Calculated properties

compound & space group & system & method & atomic volume [Å^3/atom] & experimental value \\
\hline
rhombohedral Hf$_3$VO$_8$ & R$\bar{3}$m & - & PBEsol & 10 & - \\
rhombohedral Ga$_4$Al$_2$PSb$_5$ & R3 & (10$\bar{1}$0) in-plane biaxial strain of -3% & PBEsol & 26 & - \\
rhombohedral Tl$_3$AsSe$_3$ & R3m & +0.75% strain applied along the [1$\bar{1}$00] axis & PET-OMAD-S (machine-learned potential) & 28 & unstrained Tl3AsSe3 (R3m): volume = 28.50 Å³/atom (diffraction) \\
rhombohedral Hg$_4$AgCuAl$_2$ & R$\bar{3}$m & - & PET-OMat-S (machine-learned potential) & 20 & - \\